2H-ScCuO2, -0.75% strain applied along the [0001] axis by MACE-MPA-0 (machine-learned potential) => V/N 13.0 Å³/atom [measured: unstrained ScCuO2 (P63/mmc): volume 12.79 Å³/atom (250 K, diffraction)]
HfVIr6 (space group Fm-3m) by PBEsol => V/N 14.4 Å³/atom
Mg3Cd2Zn3O8 (space group Cm), at 6 GPa by WC => V/N 12.5 Å³/atom
Pd7Cu (space group Fm-3m) by r2SCAN => V/N 14.6 Å³/atom